Simulation summary

Compound	Symmetry	System	Functional	Remark	Result	lab value
SiGe	Pmma	4 + 4 superlattice	SevenNet-0 (machine-learned potential)	-	arithmetic mean of the Voigt and Reuss shear moduli 27.75 GPa; Young's modulus (Voigt–Reuss–Hill average) 73.24 GPa	-
Mg2TlInH6	P4/mmm	2 + 2 superlattice	GGA-PBE	doubtful: the gap is so narrow that the bands may be inverted	directional harmonic mean hole mass ⟨1/m_h*⟩⁻¹ 0.363 m₀	-
CdZnHf	Pma2	2/2 superlattice	GGA-PBEsol	-	average distance from Cd to its 6 nearest neighbors 2.714 Å	-
SnHf2SiO8	P-1	1/1 superlattice	SevenNet-l3i5+D3(BJ) (machine-learned potential)	-	bulk modulus 213 GPa	-
PtNiSiGe	Pm	1 + 1 superlattice	DFT-LDA	-	mass per unit volume 10.66 g/cc; mean NN distance 2.361 Å; unit cell dimension a 5.377 Å; cell length b 3.523 Å; length of lattice vector c 5.829 Å; lattice parameter β (conventional cell) 90.70 deg	-
GaSc2N3	Immm	-	PET-MAD-S 1.6+D3(BJ) (machine-learned potential)	-	enthalpy of formation -1.59 eV atom⁻¹	-
CoNiAs2	P-3m1	-	GGA-PBEsol	-	theoretical energy gap 0.00 eV	-
lithium gallium selenide (LiGaSe2)	P-3m1	-	DFT-LDA	-	average volume per atom 18.3 Å3/atom	LiGaSe2 (Pna21): volume 22.98 Å³/atom (diffraction)
Bi2Se2Te	-	ultrathin sheet, parallel bilayer, Se-on-Te stacking	PBE+rVV10L	-	CBM depth below vacuum 4.83 eV	-
Cu3Pt2Ir	P3m1	-	GGA-PBEsol	-	electronic DOS in a window of about ±0.4 eV centered on the Fermi energy 0.823 states/eV per atom; spin polarization P close to the Fermi level -1.80 %; largest local spin magnetic moment μ_spin 0.260 μB	-
PtSSe	-	ultrathin sheet	HSE06 hybrid DFT	-	theoretical energy gap 2.28 eV	-
In3Ga3P2As2Sb2	Pmn21	2 + 2 superlattice	r2SCAN+D3(BJ)	doubtful: it includes the strain energy of another functional's geometry	enthalpy of formation -0.29 eV atom⁻¹	-
Pd2SiGe	Pmc2_1	1/1 superlattice	GGA-PBEsol	-	average volume per atom 15.2 Å3/atom	-
GaAlNb6	Pm-3	1/1 superlattice	GGA-PBEsol	-	electronic DOS in a window of about ±0.4 eV centered on the Fermi energy 1.252 states/eV per atom	-
PdPtTe2S2	Pm	-	PBE+D3(BJ)	-	electronic DOS in a window of about ±0.4 eV centered on the Fermi energy 0.349 states/eV per atom	-
CdAlGaS4	I-4	1 + 1 superlattice	SevenNet-0 (machine-learned potential)	-	bulk modulus 35 GPa	-
molybdenum ditelluride (MoTe2)	-	ultrathin sheet, bilayer, parallel stacking, Te above a hollow site	GGA-PBE	doubtful	VBM depth below vacuum 4.75 eV	-
Rb2NaAuO	P4/mmm	-	GGA-PBEsol	-	average volume per atom 28.0 Å3/atom	-
GaCuSeS	I2_12_12_1	1/1 superlattice	PET-OMAD-S (machine-learned potential)	-	enthalpy of formation -0.53 eV atom⁻¹	-
WNbHf2O8	P1	1/1 superlattice	GGA-PBE	-	average volume per atom 11.2 Å3/atom	-
tin disulfide (SnS2)	-	ultrathin sheet	HSEsol	-	VBM depth below vacuum 7.38 eV	-
Sn2Pb2S2TeSe	Pm	2/2 superlattice	GGA-PBE	doubtful	directional harmonic mean hole mass ⟨1/m_h*⟩⁻¹ 0.275 m₀	-
NbTaNa2O6	R3	-	BLYP	-	enthalpy of formation -2.80 eV atom⁻¹	-
Sn5PbLaCa	Pmm2	1/1 superlattice	r2SCAN meta-GGA	-	theoretical energy gap 0.00 eV	-